G0W0 with spin-orbit coupling predicts that wurtzite indium phosphide has a theoretical bandgap energy of 1.50 eV. When InP (P63mc) is measured, the band gap is 1.42 eV (nanostructure, 300 K, photoluminescence). r²SCAN predicts that magnesium mercury zinc sulfide (Mg2HgZnS4) (Pmn2_1, orthorhombic) has a V/N of 22.6 Å3/atom. r²SCAN gives hexagonal MnPtGa (P63/mmc) an avg. imaginary dielectric constant from band-to-band transitions (800–2500 nm) of 17.3, a mean absorption cross section per unit volume of a small sphere in water at wavelengths from 700 to 1350 nm of 6.9 μm² per μm³ and a mean absorption cross section per unit volume of a small sphere in water at wavelengths from 400 to 700 nm of 20.6 μm² per μm³. r²SCAN+U gives bismuth manganese vanadium oxide (BiMnVO5) (P-1, triclinic) a frequency of the lowest Γ-point optical mode of 61 cm^-1. perturbation theory (r²SCAN) predicts that rubidium mercury tin telluride (Rb2HgSnTe4) (I-42m, tetragonal) (temperature: 600, bands: hse06, carriers: electrons, doping: 19) has an ε_∞ used in AMSET of 7.1. HSE predicts that alpha-NaFeO2-type SrHfN2 has a theoretical min. direct gap of 1.85 eV. HSE06+D3 gives Pb2Bi2Te4S (P-3m1, trigonal) an E_form of -0.36 eV atom⁻¹. HSE gives magnesium indium nitride (Mg2InN) (Pmmn, orthorhombic) an E_form of -0.46 eV atom⁻¹.